| compound | space group | system | method | remark | volume [Å³/atom] | expt. |
|---|---|---|---|---|---|---|
| 1T-PtSe2 | P-3m1 | - | rev-vdW-DF2 | - | 20.9 | volume = 20.18 Å³/atom (diffraction) |
| Nb₂C (niobium hemicarbide) | P-3m1 | at 12 GPa | PBEsol | - | 13.2 | - |
| face-centered cubic palladium | - | - | PBE | - | 15.3 | volume = 14.71 Å³/atom (diffraction) |
| Ge₄PbSi₂Sn | I-4 | -1% biaxial strain in the (001) plane | PBE | - | 25.9 | - |
| CoIrNi₂Si₈ | R-3m | +2% uniaxial strain along [0001] | PBEsol | - | 13.5 | - |
| LaNb₂O₈Y | I-4 | - | SevenNet-l3i5+D3(BJ) (machine-learned potential) | - | 13.4 | - |
| GeSi5C5Sn | P3m1 | -0.5% biaxial strain in the (0001) plane | PBE | - | 12.7 | - |
| γ-CuTi-type AgZr | - | - | PBE | - | 20.3 | volume = 19.85 Å³/atom (diffraction) |
| ordered Cd₀.₇₅Zn₀.₂₅S₀.₂₅Se₀.₇₅ | Cm | +3% biaxial strain in the (001) plane | PBE | - | 28.3 | - |
| MoReS₂Se₂ | P3m1 | - | vdW-DF-C09 | - | 18.5 | - |
| Fe₂NiPt | P4mm | +2% uniaxial strain along [001] | MACE-MPA-0 (machine-learned potential) | - | 13.0 | - |
| ordered Cd₀.₅Hg₀.₅S₀.₅Te₀.₅ | P2 | -1.5% biaxial strain in the (100) plane | PET-OMat-S (machine-learned potential) | - | 27.9 | - |
| Al₂Ir | P4/mmm | +0.5% uniaxial strain along [110] | PBEsol | - | 16.9 | - |
| face-centered cubic nickel | - | - | r²SCAN | - | 10.5 | volume = 10.94 Å³/atom (293 K, diffraction) |
| SrB₆ (strontium boride) | Pm-3m | - | PBE+D3(BJ) | - | 10.3 | - |
| zinc-blende gallium(III) antimonide | F-43m | +1.5% biaxial strain in the (110) plane | PBE | - | 30.7 | - |
| BrPb₂Sb | P4/mmm | - | PET-MAD-S 1.6 (machine-learned potential) | - | 33.3 | - |
| Rh₂O₃ (dirhodium trioxide) | R-3c | +0.5% biaxial strain in the (10-10) plane | PBE | - | 10.9 | - |
| Mn₃OPt | P-4m2 | - | MACE-MPA-0 (machine-learned potential) | doubtful | 15.3 | - |
| Sb2GaP3 | Imm2 | - | PBEsol | - | 21.2 | - |
| W3MoSe8 | Pmm2 | - | PBE+D3(BJ) | - | 19.8 | - |
| MoSTe | R3m | -0.8% biaxial strain in the (0001) plane | PET-MAD-S 1.6+D3(BJ) (machine-learned potential) | - | 20.8 | - |
| 3R-MoSSe | - | +1% uniaxial strain along [11-20] | SevenNet-l3i5+D3(BJ) (machine-learned potential) | - | 18.3 | - |
| α-iron sesquioxide | - | - | MACE-MPA-0 (machine-learned potential) | - | 10.9 | volume = 10.06 Å³/atom (diffraction) |